DFT results

We ran PBEsol on a neutral Ni-on-Al antisite in YNiAl (space group P-62m) (27-atom cell) and found that its near-Fermi-level density of states (DOS, window half-width ≈ 0.4 eV) is 0.734 states/eV per atom.
We ran r2SCAN+rVV10 on Bi substituting for Nb in NbWS4 (space group P-6m2) (1 in 4) and found that its near-Fermi-level density of states (DOS, window half-width ≈ 0.4 eV) is 0.192 states/eV per atom.
We ran PBEsol on a substitutional Al impurity at the Ge site (Al_Ge) in Ta2W2GeSi7 (space group Cm, monoclinic) (on 1 of 4 sublattice sites) and found that its near-Fermi-level density of states (DOS, window half-width ≈ 0.4 eV) is 0.246 states/eV per atom.
We ran LDA on a neutral Rh antisite on the Li site (Rh_Li) in Li2RhPtGa4 (space group R-3m, rhombohedral) (calculated in a cell of 32 atoms) and found that its near-Fermi-level density of states (DOS, window half-width ≈ 0.4 eV) is 0.326 states/eV per atom.
When RhIrO4 (space group Cmmm) is calculated with PBEsol, the near-Fermi-level density of states (DOS, window half-width ≈ 0.4 eV) is 0.487 states/eV per atom.
When CsCl-type ruthenium aluminide is calculated with LDA, the near-Fermi-level density of states (DOS, window half-width ≈ 0.4 eV) is 0.733 states/eV per atom.
When Zn substituting for Co in CoCuGa3 (space group P3m1) (1 in 6) is calculated with LDA, the near-Fermi-level density of states (DOS, window half-width ≈ 0.4 eV) is 0.310 states/eV per atom.
When the neutral Si self-interstitial (Si_i) in palladium silicide (space group I4/mmm, tetragonal) ((001)-oriented, in-plane biaxial strain of +1.5%, supercell size 24 atoms) is calculated with PBEsol, the near-Fermi-level density of states (DOS, window half-width ≈ 0.4 eV) is 0.467 states/eV per atom.
We ran r2SCAN on PtNiAl2 (space group I4/mmm, tetragonal) and found that its near-Fermi-level density of states (DOS, window half-width ≈ 0.4 eV) is 0.395 states/eV per atom.
We ran r2SCAN on PdNi (space group R-3m, rhombohedral) and found that its near-Fermi-level density of states (DOS, window half-width ≈ 0.4 eV) is 1.125 states/eV per atom, its near-EF spin polarization is -64.94 % and its maximum spin magnetic moment on a single atom is 0.906 μB.
When CoAgSiGe (space group Pmc2_1, orthorhombic) is calculated with PBE, the near-Fermi-level density of states (DOS, window half-width ≈ 0.4 eV) is 0.424 states/eV per atom.
We ran PBE on A15 Ta3Sn (remark: doubtful: the average over energy may be far from the value at the Fermi level itself, and can even change the other way) and found that its near-Fermi-level density of states (DOS, window half-width ≈ 0.4 eV) is 0.901 states/eV per atom.
When iron monoaluminide (space group R-3m, rhombohedral) is calculated with r2SCAN, the near-Fermi-level density of states (DOS, window half-width ≈ 0.4 eV) is 0.975 states/eV per atom, the near-EF spin polarization is -79.04 % and the maximum spin magnetic moment on a single atom is 0.848 μB. Experimentally, FeAl (Pm-3m) has an ordered moment of 0 μB (for Fe).
We ran PBEsol on a neutral Al vacancy defect (Vac_Al) in yttrium dialuminide (space group Fd-3m, cubic) (calculated in a cell of 24 atoms) (remark: doubtful) and found that its near-Fermi-level density of states (DOS, window half-width ≈ 0.4 eV) is 0.623 states/eV per atom.
We ran LDA on FePd2Co3Ni3 (space group P31m, trigonal) and found that its near-Fermi-level density of states (DOS, window half-width ≈ 0.4 eV) is 1.132 states/eV per atom, its near-EF spin polarization is -58.90 % and its maximum spin magnetic moment on a single atom is 2.684 μB.
We ran PBEsol on PdNiSi2 (space group P21/m) and found that its near-Fermi-level density of states (DOS, window half-width ≈ 0.4 eV) is 0.324 states/eV per atom.
We ran r2SCAN on a substitutional O impurity at the N site (O_N) (next to 2 Hf and 4 Ti) in HfTi5N6 (space group P-1, triclinic) (on 1 of 12 sublattice sites) and found that its near-Fermi-level density of states (DOS, window half-width ≈ 0.4 eV) is 0.398 states/eV per atom.
When Ti4Al2CN (space group P-3m1) is calculated with LAK, the near-Fermi-level density of states (DOS, window half-width ≈ 0.4 eV) is 0.391 states/eV per atom.
We ran PBEsol on a neutral S antisite on the Co site (S_Co) in nickel cobalt sulfide (space group I4_1/amd, tetragonal) (calculated in a cell of 28 atoms) and found that its near-Fermi-level density of states (DOS, window half-width ≈ 0.4 eV) is 0.460 states/eV per atom.
We ran PBEsol on a neutral Hf antisite on the Zr site (Hf_Zr) in HfZrN (space group Pmn2_1, orthorhombic) (calculated in a cell of 24 atoms) and found that its near-Fermi-level density of states (DOS, window half-width ≈ 0.4 eV) is 0.458 states/eV per atom.
We ran PBEsol on HfTi2VO8 (space group P2, monoclinic) (remark: doubtful) and found that its near-Fermi-level density of states (DOS, window half-width ≈ 0.4 eV) is 0.267 states/eV per atom and its near-EF spin polarization is 90.05 %.
We ran PBE on Mg2CuAuSn2 (space group P-4m2, tetragonal) and found that its near-Fermi-level density of states (DOS, window half-width ≈ 0.4 eV) is 0.343 states/eV per atom.
When hcp cobalt is calculated with PBEsol (remark: doubtful), the near-Fermi-level density of states (DOS, window half-width ≈ 0.4 eV) is 0.979 states/eV per atom.
When a substitutional As impurity at the Se site (As_Se) in NbSSe (space group P-6m2, hexagonal) (on 1 of 8 sublattice sites) is calculated with PBE+D3(BJ) (remark: doubtful), the near-Fermi-level density of states (DOS, window half-width ≈ 0.4 eV) is 0.735 states/eV per atom.
We ran PBE on PtHg2GaPb2 (space group R-3m, rhombohedral) and found that its near-Fermi-level density of states (DOS, window half-width ≈ 0.4 eV) is 0.372 states/eV per atom.
We ran LDA on a substitutional Cd impurity at the Cu site (Cd_Cu) in SnCuO2 (space group P4mm, tetragonal) (on 1 of 8 sublattice sites) (remark: doubtful) and found that its near-Fermi-level density of states (DOS, window half-width ≈ 0.4 eV) is 0.373 states/eV per atom.
We ran PW91 on a neutral Cu antisite on the Lu site (Cu_Lu) in cubic LuCu5 (calculated in a cell of 24 atoms) and found that its near-Fermi-level density of states (DOS, window half-width ≈ 0.4 eV) is 0.433 states/eV per atom.
We ran r2SCAN on a substitutional Sn impurity at the Ga site (Sn_Ga) (site 2 of 4) in Ca3Ga8 (space group C2/m, monoclinic) (on 1 of 24 sublattice sites) and found that its near-Fermi-level density of states (DOS, window half-width ≈ 0.4 eV) is 0.278 states/eV per atom.
When Sn3SiGe2 (space group Imm2, orthorhombic) is calculated with LDA, the near-Fermi-level density of states (DOS, window half-width ≈ 0.4 eV) is 0.136 states/eV per atom.
We ran WC on Ga3AsSb2 (space group P3m1, trigonal) (remark: doubtful) and found that its near-Fermi-level density of states (DOS, window half-width ≈ 0.4 eV) is 0.044 states/eV per atom.
We ran PBE on Se substituting for P in BaAl2P2 (space group P63/mmc) (1 in 12) (remark: doubtful) and found that its near-Fermi-level density of states (DOS, window half-width ≈ 0.4 eV) is 0.135 states/eV per atom.
We ran PBE on V substituting for Hf in C15 HfW2 (space group Fd-3m) (1 in 8) and found that its near-Fermi-level density of states (DOS, window half-width ≈ 0.4 eV) is 0.479 states/eV per atom.